DFT results

compound  space group  system  expt.  theory  remark  electron affinity [eV]
Ga2AlAs3  P3m1  (11-20) slab, d_slab = 6.1 Å  -  DFT-PBE  -  4.79
InGaAlSb3  Cm  (010) slab, d_slab = 13.3 Å  -  DFT-PBEsol  -  4.02
ordered Mg0.25Zn0.75O  Cm  (010) slab, d_slab = 8.1 Å  -  DFT-PBEsol  -  4.17
Ga3AsSb2  P3m1  (11-20) slab, d_slab = 6.3 Å  -  DFT-PBE  -  4.53
ScGaAlN3  Imm2  (010) slab, d_slab = 8.8 Å  -  DFT-HSE06  -  1.92
α-divanadium pentoxide  -  nanosheet, 2-layer slab  V2O5 (Pmmn): electron affinity = 6.46 eV  DFT-HSE06  -  6.45
GeSiN2O  Cc  (010) slab, d_slab = 5.6 Å  -  DFT (LDA)  -  4.30
GaAlSb2  R3m  (11-20) surface, 6.6 Å film  -  DFT-PBE  -  4.65
MgZnSSe  P3m1  (11-20) slab, d_slab = 12.1 Å  -  revPBE+D3(BJ)  -  3.49
antifluorite dirubidium sulfide  -  (111) slab, d_slab = 18.1 Å  -  r2SCAN+D3(BJ)  -  0.76
silicon(IV) oxide (SiO2)  -  (001)-oriented film, ca. 9 Å thick, outermost oxygen exchanged for selenium  -  DFT (LDA)  -  4.47
Bi2Sb2SeTe5  C2/m  nanosheet, 2-layer slab  -  DFT-HSE06  -  4.35
MoSeS  P-3m1  sheet, 1 layer  -  DFT-PBE  doubtful  3.56
hexagonal diamond elemental silicon  P6_3/mmc  (0001) slab, 19.1-Å-thick slab passivated with hydrogen  -  DFT-PBE  -  3.88
Pt4Tl2Bi3I3  Cm  nanosheet, 1-layer slab  -  DFT (LDA)  doubtful  3.78
AlGaSeS  -  nanosheet  -  HSE06@PBE  doubtful  3.60
BiSbS3  R3m  nanosheet, 1-layer slab  -  DFT-HSE06  doubtful  5.00
delafossite AgAlO2  R-3m  (11-20) surface, 4.3 Å film  -  DFT-PBEsol  -  3.72
ordered Si0.5Ge0.5  R-3m  (0001) slab, 19.2-Å-thick slab passivated with hydrogen  -  DFT-PBEsol  -  3.78
Be3Zn3S4Se2  Cm  (010) slab, d_slab = 16.8 Å  -  DFT-PBEsol  -  3.31
BeZnO2  I-42d  (110) slab, d_slab = 7.6 Å  -  DFT-PBEsol  -  3.78
PbSiC2  P3m1  (11-20) slab, d_slab = 5.1 Å  -  DFT (LDA)  -  4.58
ordered Ga0.5Al0.5N  P4/mmm  (110) slab, d_slab = 4.1 Å  -  DFT-PBEsol  -  3.35
ZrPdSn  F-43m  (110) slab, d_slab = 4.5 Å  -  DFT-PBE  -  3.84
wurtzite cadmium monosulfide  P6_3mc  (10-10) slab, d_slab = 10.9 Å  CdS (P63mc): electron affinity = 4.8 eV (single crystal, photoemission)  PBE0@PBE  -  3.96
HgZnSeTe  P3m1  (11-20) slab, d_slab = 6.5 Å  -  HSE06+D3(BJ)  -  3.90
InGaSSe  -  nanosheet  -  DFT-PBEsol  doubtful  3.97
BiSbSeTe2  R3m  nanosheet, 3-layer slab  -  DFT (LDA)  doubtful  4.77
LiBiCl2Br2  Cmmm  nanosheet, 3-layer slab  -  r2SCAN+rVV10  -  3.97
2H-aluminum monophosphide  -  (11-20) slab, d_slab = 15.5 Å  -  DFT-PBE  -  3.80
zinc-blende ZnO  -  (110) slab, d_slab = 6.4 Å  ZnO (P63mc): electron affinity = 4.35 eV (approximate)  DFT-PBEsol  -  4.69
4H-zinc monosulfide  P6_3mc  (11-20) slab, d_slab = 5.7 Å  ZnS (phase not stated): electron affinity = 3.8 eV  PBE0  -  2.61